Simulation summary

r2SCAN meta-GGA run on Ga2CuTi (space group Cmcm) finished: density = 7.096 g/cm³, mean distance to the nearest neighbour = 2.521 Å, lattice constant a = 3.864 Å, lattice constant b = 9.720 Å, lattice constant c = 6.252 Å, mean distance from the Ti site to its 17 nearest neighbours = 3.027 Å
HSEsol run on AlAgSe2 (space group P-4m2), -3% biaxial strain parallel to (001) finished: computed band gap = 1.79 eV [measured: unstrained AlAgSe2 (I-42d): band gap 2.5 eV]
PET-OMat-S+D3(BJ) (machine-learned potential) run on CdGa2PbAs4 (space group I-42m) (remark: without LO-TO splitting) finished: highest zone-center phonon frequency = 236 cm⁻¹
r2SCAN meta-GGA run on MnBSi (space group P21/m) finished: volume = 9.8 Å³ per atom
optPBE-vdW run on InLiCs2Cl6 (space group Fm-3m), constrained to the Cs2LiFeCl6 lattice finished: mean electron effective mass = 0.52 electron masses
HSE06 hybrid DFT run on cubic TiBaO3, under biaxial strain of -2.4% in the (001) plane, other dimensions fixed finished: computed band gap = 3.26 eV [measured: unstrained TiBaO3 (Pm-3m): band gap 3.41 eV (thermal gap from high-temperature equilibrium conductivity (above 600 C), conductivity minimum vs PO2)]
MACE-MPA-0 (machine-learned potential) run on In3AuNi (space group P2/m) finished: shear modulus (Hill average) = 21.17 GPa, Young's modulus (Hill average) = 57.72 GPa, Poisson's ratio (Hill average) = 0.363, longitudinal speed of sound in a polycrystal = 3.208 km/s, transverse speed of sound in a polycrystal = 1.485 km/s, elastic Debye temperature = 181.2 K
GGA-PBEsol run on Ga6AgBa (space group P4/mmm) finished: shear modulus (Hill average) = 27.26 GPa, Young's modulus (Hill average) = 71.24 GPa, elastic constant C11 = 85.42 GPa, elastic constant C12 = 48.37 GPa, elastic constant C13 = 43.61 GPa, elastic constant C33 = 114.7 GPa
r2SCAN+rVV10 run on Hf4S6SeTe (space group P3m1) finished: density = 6.526 g/cm³, mean distance to the nearest neighbour = 2.576 Å, lattice constant a = 3.675 Å, lattice constant c = 24.21 Å, mean distance from the Hf site to its 6 nearest neighbours = 2.597 Å
GGA-PBEsol run on Sc5RbTe8 (space group C2/m), uniaxially strained by -2% along [100] (remark: doubtful: the gap is so narrow that the bands may be crossed or inverted) finished: computed smallest direct gap = 0.281 eV
GW (G₀W₀@HSE06) run on rhombohedral BiBa2SbO6, +1% biaxial strain parallel to (0001) finished: onset of strong absorption (10 per μm) = 4.487 eV, reflectance at 589 nm = 13.15 %, refractive index at 589 nm = 2.138, extinction coefficient at 589 nm = 0.000, refractive index at 193 nm = 2.248, extinction coefficient at 193 nm = 1.010
GGA-PBEsol run on Co8MoWTi2 (space group P3m1) finished: density of states within about 0.4 eV of the Fermi level = 1.428 states/eV per atom, spin polarisation near the Fermi level = -12.16 %, shear modulus (Hill average) = 112.7 GPa, Young's modulus (Hill average) = 292.9 GPa, elastic constant C11 = 423.2 GPa, elastic constant C12 = 156.9 GPa
SevenNet-l3i5+D3(BJ) (machine-learned potential) run on SnCd4SiO8 (space group P3m1) finished: shear modulus (Hill average) = 18.80 GPa, Young's modulus (Hill average) = 52.84 GPa, elastic constant C11 = 99.93 GPa, elastic constant C12 = 76.99 GPa, elastic constant C13 = 79.68 GPa, elastic constant C33 = 211.5 GPa
GGA-PBEsol run on RuCr3Nb2 (space group R-3m) finished: volume = 13.9 Å³ per atom
r2SCAN+rVV10 run on Bi2AlSe4 (space group R-3m), constrained to the InBi2Se4 lattice finished: elastic constant C33 = 22.47 GPa, elastic constant C44 = 12.37 GPa, Poisson's ratio (Hill average) = 0.249
rVV10 run on C14H9I (space group Pnma), P = 1.5 GPa (remark: doubtful) finished: mean electron effective mass = 1.40 electron masses
r2SCAN meta-GGA run on FeMnGe2 (space group P4/mmm), -2.25% biaxial strain parallel to (100) (remark: doubtful: this method may have relaxed the cell to another structure than the given one) finished: volume = 14.9 Å³ per atom
GGA-PBEsol run on Cs2TeCl4Br2 (space group I4/mmm) finished: elastic Debye temperature = 130.7 K
HSE06+D3(BJ) run on TiP4 (space group Cmmm) finished: bulk modulus = 128 GPa
HSE06 hybrid DFT run on Mn5VTa4 (space group P4/mmm), +1% biaxial strain parallel to (001) finished: density of states within about 0.2 eV of the Fermi level = 0.186 states/eV per atom, energy relative to the unstrained cell = 4.988 meV/atom, mean in-plane stress, positive in tension = 5.780 GPa
SevenNet-l3i5 (machine-learned potential) run on Hf5Mo2 (space group I4/mmm) (remark: without LO-TO splitting) finished: highest zone-center phonon frequency = 197 cm⁻¹
r2SCAN meta-GGA run on NiCoFe5 (space group Cm), under biaxial strain of -4.5% in the (100) plane, other dimensions fixed finished: mean distance to the nearest neighbour = 2.356 Å, shortest distance from Ni to its first shell of neighbours = 2.366 Å, longest distance from Ni to its first shell of neighbours = 2.856 Å
MS1 run on Zn2Al2N2SO (space group Pm), on the lattice of Zn2Ga2N2SO finished: mean electron effective mass = 0.26 electron masses
HSE12s run on AlInPSb (space group P21/m), -1% biaxial strain parallel to (001) finished: density of states within about 0.2 eV of the Fermi level = 0.223 states/eV per atom, energy relative to the unstrained cell = 1.698 meV/atom, mean in-plane stress, positive in tension = -1.131 GPa